According to r²SCAN, La3TiO4Cl5 (space group Pnma) has a cell volume per atom of 19.4 Å^3/atom.
According to PET-OMat-S (machine-learned potential), Sc2CrPd9 (space group P4/mmm) has a cell volume per atom of 15.7 Å^3/atom.
At the HSE06 level, ZrSiS4 (space group I41/amd) (at 2 GPa) shows a cell volume per atom of 20.6 Å^3/atom.
At the r²SCAN level, Ba4PbO5 (space group I4) shows a cell volume per atom of 20.6 Å^3/atom.
According to rigid-ion Morse (force field), ZrTiO4 (space group P-421m) has a cell volume per atom of 11.6 Å^3/atom.
At the EAM (force field) level, μ-Ta7Co6 (under biaxial strain of +1% in the (0001) plane) shows a cell volume per atom of 14.8 Å^3/atom.
Experiment gives Bi3Se4 (R-3m) at ambient pressure a volume of 29.67 Å³/atom (diffraction). According to r²SCAN+D3(BJ), Bi3Se4 (space group R-3m) (at 0.5 GPa) has a cell volume per atom of 28.6 Å^3/atom.
At the r²SCAN level, Cs2PbCl4 (space group C2/m) shows a cell volume per atom of 35.3 Å^3/atom.
At the PBEsol level, ordered SnCdS1.5Se0.5 (space group P4/mmm) shows a cell volume per atom of 22.3 Å^3/atom.
In experiments on TiAu (Pm-3m), the volume is 17.23 Å³/atom (diffraction). At the r²SCAN level, alpha-TiAu shows a cell volume per atom of 16.9 Å^3/atom.
According to PBEsol, Ge2Hg2STe3 (space group P4/mmm) has a cell volume per atom of 25.2 Å^3/atom.
According to PBEsol, TaCo8 (space group I4/mmm) (without spin polarization) has a cell volume per atom of 10.7 Å^3/atom.
At the PBEsol level, ordered Al0.5In0.5N (space group P3m1) shows a cell volume per atom of 12.9 Å^3/atom.
According to PBEsol, Ga3Al3P4Sb2 (space group P3m1) has a cell volume per atom of 23.0 Å^3/atom.
At the LDA level, CaWF6 (space group Fm-3m) shows a cell volume per atom of 17.7 Å^3/atom.
Experimentally, Ba3Nb2O8 (R-3m) has a volume of 17.29 Å³/atom (diffraction). According to r²SCAN, palmierite-type Ba3Nb2O8 (space group R-3m) has a cell volume per atom of 17.4 Å^3/atom.